When LaUO2(CN2) [Cm] is calculated with HSE06 hybrid DFT, the theoretical band gap is 1.51 eV. We ran HSE06 hybrid DFT on Na4Dy3TmSe8 [R-3m] (remark: 4f levels left out) and found that its theoretical band gap is 2.62 eV. When Zr6Fe2Ag [Immm] is calculated with r2SCAN meta-GGA, the theoretical band gap is 0.00 eV. We ran HSE06 hybrid DFT on Li2PdTeO6 [R3] and found that its theoretical band gap is 3.69 eV. When Ba2Pd6PtSi [C2/m] is calculated with HSE06 hybrid DFT, the theoretical band gap is 0.00 eV. When NaCuZrCl6 [P-31c] is calculated with HSE06 hybrid DFT, the theoretical band gap is 2.70 eV. We ran HSE06 hybrid DFT on barium gallate [Ama2] and found that its theoretical band gap is 4.81 eV. We ran HSE06 hybrid DFT on Ag2PdBr2Cl2 [Cmce] and found that its theoretical band gap is 1.98 eV. When LiSrMgAu2 [I-4m2] is calculated with r2SCAN meta-GGA, the theoretical band gap is 0.00 eV. When MoO3 [P-1] is calculated with HSE06 hybrid DFT, the theoretical band gap is 2.91 eV. When MoO3 (Pnma) is measured, the band gap is 2.8 eV (powder, diffuse reflectance). We ran HSE06 hybrid DFT on SrLaNiTaO6 [F-43m] and found that its theoretical band gap is 4.80 eV. We ran HSE06 hybrid DFT on SrRu3O12 [R3c] and found that its theoretical band gap is 0.00 eV. When Sc4Ru2CuIn [R-3m] is calculated with r2SCAN meta-GGA, the theoretical band gap is 0.00 eV. We ran r2SCAN meta-GGA on KBa2TcO6 [P2_1/c] and found that its theoretical band gap is 1.68 eV. When CoHfCl6 [C2/c] is calculated with HSE06 hybrid DFT, the theoretical band gap is 4.33 eV. We ran HSE06 hybrid DFT on Ca2NiFeN2 [Pmmm] and found that its theoretical band gap is 0.05 eV. We ran HSE06 hybrid DFT on K2LiMnAs2 [Ibam] and found that its theoretical band gap is 0.00 eV. We ran HSE06 hybrid DFT on Sr3AsCl3 [Pm-3m] and found that its theoretical band gap is 2.42 eV. When Ba2PdOsO6 [C2/m] is calculated with HSE06 hybrid DFT, the theoretical band gap is 1.05 eV. We ran HSE06 hybrid DFT on TlInSnCl6 [P312] and found that its theoretical band gap is 3.43 eV. When Na2GeOsO6 [P1] is calculated with HSE06 hybrid DFT, the theoretical band gap is 1.78 eV. When TiGeSe4 [Cmc2_1] is calculated with HSE06 hybrid DFT, the theoretical band gap is 0.94 eV. We ran HSE06 hybrid DFT on CaAu4As2 [R-3m] and found that its theoretical band gap is 0.00 eV. When Y2GeS [R-3m] is calculated with HSE06 hybrid DFT, the theoretical band gap is 0.00 eV.